First-principles data

HSE06 gives a neutral B vacancy (3-fold site) in MoMn2B4 (space group Immm) (35-atom cell, from the pure elements) (remark: doubtful: it includes the strain energy of another functional's geometry) a defect formation enthalpy ΔH$_f$ of 0.15 eV.

PBEsol predicts that a neutral rhodium monovacancy (V$_{Rh}$) in monoclinic HfZr$_2$Rh$_2$NiAl$_3$ (space group Cm, #8) (relative to the pure elements, supercell of 27 atoms) has a defect formation enthalpy ΔH$_f$ of 2.69 eV.

HSE06+D3 predicts that a 2D sheet of monoclinic WMoS$_3$Se (space group P2/m, #10) (2-layer) has a cleaving energy of 0.37 J/m^2.

HSEsol gives a (010)-oriented surface of orthorhombic ordered Hf$_{0.5}$Zr$_{1.5}$N (space group Amm2, #38) (thickness t = 15.2 Å) a calculated E$_{gap}$ of 0.00 eV.

SOGGA11-X predicts that neutral antisite gallium on the indium sublattice (Ga$_{In}$) (site 1 of 2) in tetragonal ordered In$_{0.75}$Ga$_{0.25}$P (space group I$\bar{4}$2m, #121) (32-atom simulation cell) has a calculated largest energy gap near the Fermi level of 3.211 eV and a calculated energy gap between occupied and unoccupied states of 3.211 eV. In the lab, In0.75Ga0.25P (P63mc) shows a band gap of 1.6 eV (nanostructure, 10 K, photoluminescence assigned to band-to-band emission).

SOGGA predicts that a neutral selenium monovacancy (V$_{Se}$) in monoclinic La$_4$As$_3$Se (space group P2/c, #13) (32-atom simulation cell) has an average DOS within approximately ±0.4 eV of the Fermi level of 0.391 states/eV per atom.

rVV10 predicts that Ru substituting for Zr in 1T-ZrTe2 (space group P-3m1) (1 in 9) has an average DOS within approximately ±0.4 eV of the Fermi level of 0.397 states/eV per atom.

HSE06+D3 predicts that monoclinic PbRuO$_3$ (space group P2$_1$/m, #11) has a mean nearest-neighbour (NN) distance of ruthenium for a coordination number of 6 of 2.006 angstrom.